Simulation summary

- wurtzite indium phosphide, uniaxially strained by -0.8% along [1-100]: GFN1-xTB (tight binding) V/N 26.6 A^3/atom; vs experiment: unstrained InP (F-43m): volume 25.41 Å³/atom (diffraction)
- BeZnS$_{2}$ (R3m): DFT (PBEsol) lattice constant a 3.606 Å, lattice parameter c 17.76 Å, crystal density 3.451 g/cc, average nearest-neighbor distance 2.151 Å, shortest Zn–neighbor distance in the first coordination shell 2.269 Å, longest Zn bond length in the first coordination shell 2.303 Å
- sodium bismuth titanate (R3), uniaxially strained by -0.8% along [0001]: r2SCAN meta-GGA calculated band gap E$_{g}$ 3.07 eV; vs experiment: unstrained NaBiTi2O6 (alloy, R3c): band gap 3.26 eV (diffuse reflectance)
- CuCr$_{2}$Se$_{4}$ (Fd-3m), uniaxially strained by +0.8% along [001]: CHGNet 0.3.0 (machine-learned potential) E$_{strain}$ 0.102 meV per atom, axial stress under uniaxial loading (tensile positive) 0.204 GPa
- WNbS$_{3}$Se (P3m1): PBE+D3(BJ) V/N 18.6 A^3/atom
- Pb$_{3}$ZrTi$_{2}$O$_{9}$ (Pmm2), biaxial ε$_{∥}$ = -0.5%, (001) plane: DFT (PBEsol) E$_{strain}$ 0.331 meV per atom, mean in-plane stress σ$_{∥}$ (positive = tensile) -0.764 GPa
- Cu$_{3}$PdN (Pm-3m), +3% biaxial strain parallel to (110), zero out-of-plane strain: DFT (PBEsol) near-Fermi-level density of states (DOS, window half-width ≈ 0.2 eV) 0.129 states/eV per atom, E$_{strain}$ 24.19 meV per atom, mean in-plane stress σ$_{∥}$ (positive = tensile) 10.82 GPa
- Co$_{2}$PtPd (P4mm), biaxial ε$_{∥}$ = -2.4%, (110) plane: DFT (PBE) near-Fermi-level density of states (DOS, window half-width ≈ 0.4 eV) 1.227 states/eV per atom, spin polarization near the Fermi level -66.86 %, highest spin magnetic moment among all atomic sites 1.940 Bohr magnetons, mean in-plane stress σ$_{∥}$ (positive = tensile) -7.180 GPa
- Ta$_{6}$CN$_{2}$ (P312): DFT (PBE) bulk modulus B$_{0}$ 280 GPa
- PtTe (Fm-3m): PET-OMat-S (machine-learned potential) E$_{f}$ -0.18 eV/atom
- BiSbI$_{6}$, 2D form: WC calculated band gap E$_{g}$ 2.29 eV
- AlB2-type vanadium diboride (P6/mmm), biaxial ε$_{∥}$ = -3%, (0001) plane: DFT (PBE) lattice constant a 2.907 Å, lattice parameter c 3.080 Å, crystal density 5.346 g/cc, average nearest-neighbor distance 1.878 Å, shortest B–neighbor distance in the first coordination shell 1.678 Å, longest B bond length in the first coordination shell 1.678 Å; vs experiment: unstrained VB2 (P6/mmm): a = 2.998 Å; unstrained VB2 (hexagonal, P6/mmm): density 5.1 g/cm³ (theoretical density)
- Sn$_{7}$ZnO$_{8}$ (Pmm2): PBE+D3(BJ) conduction-band effective mass 0.35 m_e
- Mn$_{2}$HgTe$_{3}$ (Imm2): DFT (PBE) (remark: not the ground state) magnetization M 1.66 Bohr magnetons per atom
- Sn$_{2}$BiTaO$_{6}$ (R-3), at the lattice parameters of Pb$_{2}$BiTaO$_{6}$: DFT-LDA calculated E$_{g}$^dir 2.010 eV
- ordered In$_{0.5}$Ga$_{0.5}$Se$_{0.5}$Te$_{0.5}$ (Ima2), biaxial ε$_{∥}$ = -1%, (001) plane: MACE-MPA-0 (machine-learned potential) E$_{strain}$ 0.981 meV per atom, mean in-plane stress σ$_{∥}$ (positive = tensile) -0.544 GPa
- AlBN2 (P3m1), +1.5% shear strain between [1-100] and [11-20]: DFT (PBE) calculated E$_{g}$^dir 4.873 eV
- aluminum selenide (P6$_{1}$): PET-OMat-S (machine-learned potential) E$_{f}$ -0.84 eV/atom; vs experiment: Al2Se3 (phase not stated): formation enthalpy -135 kcal/mol, or -1.17 eV/atom (298 K)
- Li$_{3}$AlAs$_{2}$Mo$_{2}$O$_{14}$ (P-1), uniaxially strained by +2.4% along [001]: DFT (PBE) calculated E$_{g}$^dir 2.820 eV
- CoTe2 (Pa-3): LAK (remark: doubtful: it includes the strain energy of another functional's geometry) E$_{f}$ 0.11 eV/atom; vs experiment: CoTe2 (Pnnm): formation enthalpy -19.5 kcal/mol (measured at 603-723 K, corrected to 298 K with estimated heat capacity change, emf cell)
- ordered Sn$_{0.5}$Ge$_{0.5}$Se$_{0.5}$Te$_{0.5}$ (Pmc2$_{1}$): DFT-LDA (remark: doubtful: it includes the strain energy of another functional's geometry) E$_{f}$ -0.21 eV/atom
- potassium nitrate (Pmmn), initial space group P21/m: DFT-LDA total-energy difference E − E_Pnma -1.80 meV per atom
- LaBaAlTiO$_{6}$ (F-43m): r2SCAN meta-GGA V/N 11.8 A^3/atom
- GeSe$_{2}$O$_{6}$ (P2$_{1}$/c): r2SCAN meta-GGA lattice constant a 5.077 Å, length of lattice vector b 6.857 Å, lattice parameter c 8.838 Å, crystal density 4.257 g/cc, average nearest-neighbor distance 1.740 Å, β angle of the conventional unit cell 124.1 °; vs experiment: density 4.336 g/cm³ (α, monoclinic, single crystal, X-ray density from lattice parameters)
- potassium tritelluride (Pnma), biaxial ε$_{∥}$ = +1.5%, (001) plane: PET-OMat-S (machine-learned potential) V/N 39.9 A^3/atom; vs experiment: unstrained K2Te3 (Pnma): volume 37.70 Å³/atom (diffraction)
- arsenic telluride (C2/m): PET-OMat-S+D3(BJ) (machine-learned potential) (remark: without LO-TO splitting) ω$_{max}$(Γ) 198 cm-1; vs experiment: highest zone-centre phonon 200 cm⁻¹ (alpha, monoclinic, powder, 300 K, Raman spectroscopy)
- GeSe, sheet, -1.5% biaxial strain in its plane: DFT-LDA E$_{strain}$ 4.640 meV per atom, avg. in-plane σ$_{2D}$ (tension > 0) -1.259 N/m
- Tl2Ba2CuO6 (I4/mmm), +2.25% biaxial strain in the (100) plane, other dimensions held: DFT (PBE) (remark: doubtful) mean in-plane stress σ$_{∥}$ (positive = tensile) 3.170 GPa
- CaCoCl$_{5}$ (C2/c): DFT (PBE) magnetization M 0.11 Bohr magnetons per atom
- NbCo (Pm-3m), +0.5% uniaxial strain along [111]: AM05 near-Fermi-level density of states (DOS, window half-width ≈ 0.4 eV) 1.272 states/eV per atom, highest spin magnetic moment among all atomic sites 1.019 Bohr magnetons
- CaZnO$_{2}$ (P-6m2): r2SCAN meta-GGA conduction-band effective mass 0.24 m_e
- luzonite Ga$_{0.75}$Al$_{0.25}$As (P-43m), biaxial ε$_{∥}$ = -1.2%, (001) plane: PET-OMAD-S (machine-learned potential) E$_{strain}$ 2.027 meV per atom, mean in-plane stress σ$_{∥}$ (positive = tensile) -1.212 GPa